Task: estimate the PET-OMAD-S (machine-learned potential) result for Lu2Si2O7 [C2/m] (remark: without LO-TO splitting).
Answer: highest-frequency Γ mode without LO–TO splitting 1082 cm^-1

Task: estimate the DFT (PBEsol) result for hexagonal Hg2Na [P6/mmm] (remark: without LO-TO splitting).
Answer: highest-frequency Γ mode without LO–TO splitting 127 cm^-1

Task: estimate the DFT (PBEsol) result for tetragonal AlB2N2P [I-4m2] (remark: without LO-TO splitting).
Answer: highest-frequency Γ mode without LO–TO splitting 936 cm^-1

Q: What does DFT (PBEsol) give for rhombohedral C2HfNb [R-3m] (remark: without LO-TO splitting)?
A: The highest-frequency Γ mode without LO–TO splitting is 698 cm^-1.

Q: What does PET-OMAD-S (machine-learned potential) give for cubic MoTi [Pm-3m] (remark: without LO-TO splitting)?
A: The highest-frequency Γ mode without LO–TO splitting is 273 cm^-1.

Q: What does PET-MAD-S 1.6 (machine-learned potential) give for orthorhombic MoNb [Cmme] (remark: without LO-TO splitting)?
A: The highest-frequency Γ mode without LO–TO splitting is 218 cm^-1.

Task: estimate the DFT (PBE) result for hexagonal strontium disilicide [P6/mmm] (remark: without LO-TO splitting).
Answer: highest-frequency Γ mode without LO–TO splitting 380 cm^-1

Q: What does DFT (PBEsol) give for β1-Cu3Al [Fm-3m] (remark: without LO-TO splitting)?
A: The highest-frequency Γ mode without LO–TO splitting is 298 cm^-1.

Q: What does DFT (PBEsol) give for trigonal HfMoN [P3m1] (remark: without LO-TO splitting)?
A: The highest-frequency Γ mode without LO–TO splitting is 572 cm^-1.

Q: What does PET-OMAD-S (machine-learned potential) give for tetragonal S2TlV2 [I4/mmm] (remark: without LO-TO splitting)?
A: The highest-frequency Γ mode without LO–TO splitting is 426 cm^-1.

Q: What does DFT (PBEsol) give for B2 RuAl [Pm-3m] (+2.4% biaxial strain in the (001) plane, other dimensions held) (remark: without LO-TO splitting)?
A: The highest-frequency Γ mode without LO–TO splitting is 293 cm^-1.

Task: estimate the DFT (PBEsol) result for orthorhombic AsIn3PSb [Imm2] (remark: without LO-TO splitting).
Answer: highest-frequency Γ mode without LO–TO splitting 284 cm^-1

Q: What does PET-OMat-S (machine-learned potential) give for rhombohedral BeK4Sb2 [R-3m] (remark: without LO-TO splitting)?
A: The highest-frequency Γ mode without LO–TO splitting is 698 cm^-1.

Task: estimate the DFT (r2SCAN) result for CsCl-type rhodium aluminide (remark: without LO-TO splitting).
Answer: highest-frequency Γ mode without LO–TO splitting 293 cm^-1

Task: estimate the PET-OMAD-S (machine-learned potential) result for orthorhombic Al3PSb2 [Imm2] (remark: without LO-TO splitting).
Answer: highest-frequency Γ mode without LO–TO splitting 406 cm^-1

Q: What does DFT (PBE) give for rock-salt caesium fluoride (under 2 GPa pressure) (remark: without LO-TO splitting)?
A: The highest-frequency Γ mode without LO–TO splitting is 127 cm^-1.
Experiment gives CsF (Fm-3m) a highest zone-centre phonon of 127 cm⁻¹ (film, far-infrared transmission).

Task: estimate the DFT (PBEsol) result for cubic calcium difluoride [Fm-3m] (remark: without LO-TO splitting).
Answer: highest-frequency Γ mode without LO–TO splitting 319 cm^-1
In experiments on it, the highest zone-centre phonon is 320 cm⁻¹ (fluorite, Raman spectroscopy).

Task: estimate the DFT (PBEsol) result for tetragonal AsB2N [P-4m2] (remark: without LO-TO splitting).
Answer: highest-frequency Γ mode without LO–TO splitting 837 cm^-1

Q: What does DFT (PBEsol) give for cubic VZn3 [Pm-3m] (remark: without LO-TO splitting)?
A: The highest-frequency Γ mode without LO–TO splitting is 277 cm^-1.

Q: What does DFT (PBE) give for HfNiSi [F-43m] (at 2 GPa) (remark: without LO-TO splitting)?
A: The highest-frequency Γ mode without LO–TO splitting is 301 cm^-1.

Task: estimate the DFT (PBEsol) result for hexagonal Hg2La [P6/mmm] (remark: without LO-TO splitting).
Answer: highest-frequency Γ mode without LO–TO splitting 119 cm^-1

Task: estimate the PET-MAD-S 1.6 (machine-learned potential) result for tetragonal HfN4Nb2Zr [I-4m2] (remark: without LO-TO splitting).
Answer: highest-frequency Γ mode without LO–TO splitting 502 cm^-1

Q: What does DFT (PBE) give for cubic NbZn2 [Fd-3m] (remark: without LO-TO splitting)?
A: The highest-frequency Γ mode without LO–TO splitting is 324 cm^-1.

Q: What does DFT (PBEsol) give for rhombohedral silver bismuth ditelluride [R-3m] (remark: without LO-TO splitting)?
A: The highest-frequency Γ mode without LO–TO splitting is 117 cm^-1.